DFT results

Calculations on InPt4La in Cmmm, #65 with DFT (LDA) yield a density of states within about 0.2 eV of the Fermi level of 0.399 states/eV per atom.
Calculations on GeSnC in P-3m1, #164 with rev-vdW-DF2 yield a formation energy of 0.60 eV/atom.
Calculations on PbCs2Cl4 in C2/m, #12 with DFT-PBEsol (remark: doubtful) yield an electron effective mass of 0.80 m_e.
Calculations on AlBaGeH in P3m1, #156 (uniaxially strained by +0.5% along [0001]) with DFT-PBEsol yield an electron effective mass of 0.25 m_e.
With hybrid DFT (HSE06), we obtain for Al2In2P3Sb in Cm, #8 (in the Ga2Al2P3Sb lattice) a bulk modulus of 104 GPa.
Calculations on SiH4 in I-43m, #217 with rev-vdW-DF2 yield an onset of strong absorption (10 per μm) of 6.682 eV, a reflectance at 589 nm of 6.267 %, a refractive index at 589 nm of 1.668, an extinction coefficient at 589 nm of 0.000, a refractive index at 193 nm of 2.584 and an extinction coefficient at 193 nm of 0.000.
Calculations on HgCu3Au4 in I4/mmm, #139 with hybrid DFT (HSE06) (remark: without LO-TO splitting) yield a highest zone-center phonon of 184 cm-1.
With DFT-PBEsol, we obtain for InY2Pd3 in P4/mmm a volume of 19.6 Å³/atom.
With DFT-PBEsol, we obtain for Ag4Pt3Sr2 in Fmmm, #69 a lowest optical phonon at the zone centre (negative if imaginary) of 35.50 cm⁻¹.
Calculations on VSrI4 in P2/m, #10 with DFT (LDA) (remark: doubtful: it includes the strain energy of another functional's geometry) yield a formation energy of -1.31 eV/atom.
Calculations on fluorite-type Sn2Pt (+1.5% (111) biaxial strain, out-of-plane dimension fixed) with MS1 yield a density of states within about 0.2 eV of the Fermi level of 0.329 states/eV per atom, a mean Fermi velocity of 9.003 10⁵ m/s, an energy relative to the unstrained cell of 7.162 meV/atom and a mean in-plane stress, positive in tension of 3.552 GPa.
With DFT (r2SCAN), we obtain for GaInAu2Y4 in R-3m, #166 a density of states within about 0.2 eV of the Fermi level of 0.528 states/eV per atom.
With hybrid DFT (HSE06), we obtain for PtPdSi in P4/nmm, #129 (remark: doubtful: it includes the strain energy of another functional's geometry) a formation energy of -0.82 eV/atom.
With HISS, we obtain for CoTi4Se8 in C2/m, #12 a magnetic moment of 0.14 μB/atom.
Calculations on IrCs2F6 in Fm-3m, #225 with SevenNet-0 (machine-learned potential) (remark: without LO-TO splitting) yield a highest zone-center phonon of 552 cm-1.
With hybrid DFT (HSE06), we obtain for monoclinic Cu2GeS3 in Cc, #9 ((100) in-plane biaxial strain of -3%) a volume of 17.8 Å³/atom.
With rMS-RPBEl, we obtain for SnRe2S5Te in P3m1 a density of states within about 0.2 eV of the Fermi level of 0.594 states/eV per atom.
Calculations on MnNb5 in P4/mmm, #123 (uniaxially strained by +2% along [100]) with DFT-PBEsol yield a volume of 16.3 Å³/atom.
With optB88-vdW, we obtain for W2Nb2CN2 in P1, #1 (remark: doubtful: it includes the strain energy of another functional's geometry) an energy relative to the Imm2 order of -16.30 meV/atom.
With N12, we obtain for Mg2Pb3S5 in C2/m, #12 an electron effective mass of 0.27 m_e.
With rigid-ion Morse (force field), we obtain for orthorhombic-I ZrO2 in Pbca, #61 ((001) in-plane biaxial strain of +0.8%) an energy relative to the unstrained cell of 2.322 meV/atom and a mean in-plane stress, positive in tension of 4.075 GPa.
With r²SCAN+rVV10, we obtain for C2H12Ga2N2 in P21/c, #14 a volume of 9.3 Å³/atom.
With DFT-PBEsol, we obtain for Al2ZnCu3 in Imma, #74 a density of states within about 0.4 eV of the Fermi level of 0.193 states/eV per atom.
Calculations on Nb2Ni2Zn3 in C2/m (+2% uniaxial strain along [010]) with DFT (r2SCAN) yield a lattice constant a of 8.650 Å, a lattice constant b of 4.006 Å, a lattice constant c of 6.119 Å, a density of 8.417 g/cm³, a mean distance to the nearest neighbour of 2.436 Å and a shortest distance from Ni to its first shell of neighbours of 2.398 Å.
Calculations on Pb in Im-3m, #229 with PET-MAD-S 1.6 (machine-learned potential) yield a volume of 31.3 Å³/atom. In the lab, Pb (Fm-3m) shows a volume of 30.32 Å³/atom (diffraction).
Calculations on Sn3HfBa6O14 in Amm2, #38 with MACE-MPA-0+D3(BJ) (machine-learned potential) (remark: without LO-TO splitting) yield a highest zone-center phonon of 722 cm-1.
Calculations on VTi3C2P2 in P-3m1, #164 with DFT (r2SCAN) yield a formation energy of -1.08 eV/atom.
With PET-MAD-S 1.6 (machine-learned potential), we obtain for Zn4Ba3Ge2 in C2/m, #12 a bulk modulus of 38 GPa.
With DFT-PBEsol, we obtain for alpha-MoB (uniaxially strained by -3% along [001]) a density of states within about 0.2 eV of the Fermi level of 0.327 states/eV per atom, an energy relative to the unstrained cell of 14.86 meV/atom and a uniaxial stress, positive in tension of -15.74 GPa.
Calculations on Al2Co2IrFeTi2 in P-4m2, #115 with MS-B86bl yield a magnetic moment of 0.12 μB/atom.
With DFT-PBEsol, we obtain for NbK3O2SeS in Cmm2, #35 an energy relative to the Cm order of 1.553 meV/atom.
Calculations on CdNa2Br4 in Cmmm, #65 with DFT (LDA) yield an electron effective mass of 0.32 m_e.